Simulation summary

C₃Re₄W (P6̄m2, no. 187), pH: 0 / a Pourbaix diagram (r2SCAN, with tabulated energies of ions and oxides) / ΔG_pbx (pH 0, 0.3 V): 0.52 eV/atom / atomic fraction lost to dissolution or gas evolution at pH 0 and 0.3 V (excluding O and H): 38 % / Pilling–Bedworth ratio for the O-containing solids formed at pH 0 and 0.3 V: 2.0